DFT results

## TaNbCN (P3m1, No. 156), at 2.5 GPa
DFT-PBEsol results
volume per atom: 10.6 A^3/atom

## calcite-type indium orthoborate, -1.5% biaxial strain in the (0001) plane
DFT-PBEsol results
total (electronic + ionic) dielectric constant: 10.1

## BiIn2GaSe6 (R3)
DFT-PBE results
volume per atom: 26.9 A^3/atom

## KSn₃P₃ (Pnma, No. 62), -1.2% uniaxial strain along [010]
DFT-PBE results
unit cell dimension a: 10.45 angstrom
b-axis lattice constant: 3.958 angstrom
unit-cell parameter c: 19.91 angstrom
volumetric mass density: 3.938 g/cm³
average nearest-neighbor distance ⟨dNN⟩: 2.677 angstrom
shortest K nearest-neighbour distance: 3.323 angstrom

## rutile stannic oxide, +1.6% uniaxial strain along [001]
DFT-PBEsol results
volume per atom: 12.2 A^3/atom
measured: unstrained SnO2 (P42/mnm): volume = 11.92 Å³/atom (diffraction)

## W3MoSe8 (Imm2), +1% biaxial strain in the (010) plane
PBE+D3(BJ) results
unit cell dimension a: 3.313 angstrom
b-axis lattice constant: 25.44 angstrom
unit-cell parameter c: 5.739 angstrom
volumetric mass density: 8.782 g/cm³
average nearest-neighbor distance ⟨dNN⟩: 2.540 angstrom
shortest W nearest-neighbour distance: 2.535 angstrom

## InAuSb₂ (P4̄m2, No. 115)
DFT-PBE results
remark: without LO-TO splitting
highest optical phonon frequency at Γ: 162 1/cm

## rock-salt NbC (Fm-3m), +1.6% biaxial strain in the (001) plane
SevenNet-0 (machine-learned potential) results
remark: without LO-TO splitting
highest optical phonon frequency at Γ: 417 1/cm
measured: unstrained NbC (Fm-3m): zone-centre TO phonon = 17 THz (zone-centre optical mode, TO and LO not distinguished)

## ordered Hf₀.₇₅Zr₀.₂₅O₂ (Amm2, No. 38), -0.8% biaxial strain in the (100) plane
PET-OMAD-S+D3(BJ) (machine-learned potential) results
volume per atom: 10.6 A^3/atom

## GeC (P63/mmc)
vdW-DF-cx results
remark: doubtful: it includes the strain energy of another functional's geometry
ΔE (vs. Imm2 phase): 443.3 meV/atom

## BePb₂S₂Se (P3m1, No. 156)
GLLB-SC results
calculated band gap Eg: 1.61 eV

## lanthanum trifluoride (LaF₃) (Pnma, No. 62), -0.5% uniaxial strain along [100]
DFT-PBE results
remark: without LO-TO splitting
highest optical phonon frequency at Γ: 432 1/cm

## ordered YGaAl₀.₅In₀.₅N₃ (P1, No. 1), P1 order with 43% unlike pairs
PET-MAD-S 1.6+D3(BJ) (machine-learned potential) results
total energy with respect to the P1 configuration with 71% unlike-atom pairs: 0.556 meV/atom

## Bi₂MnAlO₆ (Amm2, No. 38)
DFT-PBEsol results
largest local magnetic moment (spin contribution): 3.583 μB

## open-framework Si (Si24) (Cmcm), -0.75% biaxial strain in the (001) plane
DFT-PBE results
volume per atom: 21.8 A^3/atom
measured: unstrained Si (Fd-3m): volume = 20.02 Å³/atom (diffraction)

## Hf3Zr2CN4 (R3m)
MACE-MPA-0 (machine-learned potential) results
volume per atom: 12.0 A^3/atom